Crystal  Symmetry  Case  Theory  Remark  Result  expt.
Sc4CdZnO8 (scandium cadmium zinc oxide)  F-43m  neutral zinc-on-scandium antisite defect, pure-element reservoirs, 28-atom supercell  r2SCAN+D3(BJ)-ATM  -  defect formation energy 7.7 eV  -
Cs2LiSb (cesium lithium antimonide)  Cmcm  (010) surface plane, thickness t = 13.1 Å  PBEsol  -  electron affinity 2.5 eV  -
Ti-Pt compound TiPt  -  slab cut parallel to the (110) plane, thickness ≈ 8 Å, Ni substituted for the outermost Pt  HISS  -  density of states within about 0.2 eV of the Fermi level 0.403 states/eV per atom  -
Hf2O (hafnium oxide)  Pnnm  selenium substituting for oxygen, sublattice concentration 1/8  HSEsol  -  density of states within about 0.4 eV of the Fermi level 0.241 states/eV per atom  -
strontium hafnium oxide  Pnma  titanium substituting for strontium, sublattice concentration 1/8  PBEsol  -  net spin moment of the cell 2 μB; largest spin moment on one atom 1.367 μB  -
Mg2OS  Pmmn  phosphorus substituting for sulfur, sublattice concentration 1/8  PBEsol+D3(BJ)  -  calculated widest gap near the Fermi level 2.282 eV; calculated gap between filled and empty levels 0.196 eV  -
ScGe2  Cmcm  (001) surface, 9.4 Å film  HISS  -  calculated band gap 0.0 eV  bulk ScGe2 (Cmcm): band gap 0 eV (a metal, no gap)
GaAlSb2  I-42d  (110) surface, 17.4 Å film  r2SCAN+D4  doubtful: it includes the strain energy of another functional's geometry  surface energy 0.7 J/m2  -
Ni-Au-Sn-Bi compound NiAuSnBi  P3m1  (11-20) surface plane, thickness t = 8.4 Å  HSE06  -  density of states within about 0.2 eV of the Fermi level 0.470 states/eV per atom  -
CaPdCuGa2  I-4m2  -  PBEsol  -  volume 18 Å³/atom  -
Ta-Rh compound Ta4Rh3  P6/mmm  neutral tantalum-site vacancy (15-fold site), Rh-rich environment, 28 atoms per supercell  OFR2  doubtful: it includes the strain energy of another functional's geometry  defect formation energy 3.3 eV  -
La2GaAl2Si3  Pm  -  PBEsol  -  volume 20 Å³/atom  -
HfFe4Ge6 (hafnium iron germanide)  I-42m  -  PET-OMat-S (machine-learned potential)  -  lowest optical phonon at the zone centre (negative if imaginary) 61.36 cm⁻¹  -
hcp Co  P63/mmc  -  PBEsol  -  lattice constant a 2.456 Å; lattice constant c 3.968 Å  a = 2.51, c = 4.09 Å (hcp, 298 K)
BaCu2Te2 (barium copper telluride)  Pnma  (010) surface plane, thickness t = 4.4 Å  BEEF-vdW  doubtful: it includes the strain energy of another functional's geometry  surface energy 0.4 J/m2  -
Ca-Ni-Ga compound CaNiGa2  Cmcm  (001) surface plane, thickness t = 13.8 Å  HSE06  -  density of states within about 0.2 eV of the Fermi level 0.432 states/eV per atom  -